Calculated properties

We ran PBEsol on CaBi3 (Pm-3m) and found that its bulk modulus K is 51 GPa. When Al8P7As (Cm) is calculated with PET-OMAD-S (machine-learned potential), the bulk modulus K is 72 GPa. When ZrN (#225) (at the lattice parameters of TiN) is calculated with PBE, the bulk modulus K is 617 GPa. As measured, unstrained ZrN (cubic rocksalt, Fm-3m) has a bulk modulus of 249 GPa. When 2H-WSe2 is calculated with rev-vdW-DF2, the bulk modulus K is 51 GPa. Experiment gives it a bulk modulus of 72 GPa. We ran PBE on Mg4HgTe5 (#44) and found that its bulk modulus K is 34 GPa. When In2GaSbAs2 (#44) is calculated with WC, the bulk modulus K is 54 GPa. When SnPbSi6 (#111) is calculated with PBE, the bulk modulus K is 66 GPa. When Hf2PtGa (#47) is calculated with MACE-MPA-0 (machine-learned potential), the bulk modulus K is 140 GPa. When AlBNAs (#187) is calculated with PBE+D3(BJ), the bulk modulus K is 81 GPa. When Lu3InN4 (#139) is calculated with PBEsol, the bulk modulus K is 181 GPa. When PdAuAg6 (#123) is calculated with EAM (force field), the bulk modulus K is 112 GPa. We ran rev-vdW-DF2 on HfSSe (P3m1) and found that its bulk modulus K is 36 GPa. We ran MACE-MPA-0 (machine-learned potential) on Ta2V2CN3 (#156) and found that its bulk modulus K is 262 GPa. When NaIn3 (#221) is calculated with vdW-DF-cx, the bulk modulus K is 33 GPa. We ran PET-OMAD-S (machine-learned potential) on WZ AlAs and found that its bulk modulus K is 70 GPa. Measurements on AlAs (F-43m) find a bulk modulus of 74 GPa (X-ray diffraction in a diamond anvil cell). We ran PET-OMAD-S (machine-learned potential) on Ga3AlAs2Sb2 (#25) and found that its bulk modulus K is 55 GPa. When Sn3Ge4Si3 (Cm) is calculated with GFN1-xTB (tight binding), the bulk modulus K is 64 GPa. When fluorite-type LuH2 (Fm-3m) is calculated with PET-MAD-S 1.6 (machine-learned potential), the bulk modulus K is 91 GPa. We ran PET-OMat-S (machine-learned potential) on Fe9Ga2Al (#139) and found that its bulk modulus K is 114 GPa. When K2Ca2AsBi (#99) (at the lattice parameters of K2Ca2AsSb) is calculated with LDA, the bulk modulus K is 24 GPa. We ran bond-order (force field) on wurtzite GaAs and found that its bulk modulus K is 75 GPa. In the lab, GaAs (zincblende, F-43m) shows a bulk modulus of 75.4 GPa. We ran PET-MAD-S 1.6 (machine-learned potential) on YSc2InN4 (#160) and found that its bulk modulus K is 176 GPa. We ran SevenNet-0 (machine-learned potential) on NbTi2SnO8 (#44) and found that its bulk modulus K is 185 GPa. We ran MACE-MPA-0 (machine-learned potential) on CuPdCo4Pt2 (#10) and found that its bulk modulus K is 198 GPa.